Simulation summary

Experiment gives SiO2 (P42/mnm) an optical gap of 8.75 eV (single crystal, 290 K, optical absorption threshold).
Q: What does r2SCAN give for silica (SiO<sub>2</sub>) (space group P2<sub>1</sub>)?
A: The theoretical direct band gap is 6.321 eV.

Task: estimate the r2SCAN+rVV10 result for PbAg<sub>2</sub>C<sub>2</sub>O<sub>6</sub> (space group P-3) (lattice parameters set to CaAg<sub>2</sub>C<sub>2</sub>O<sub>6</sub> values).
Answer: electron band mass 1.25 m_0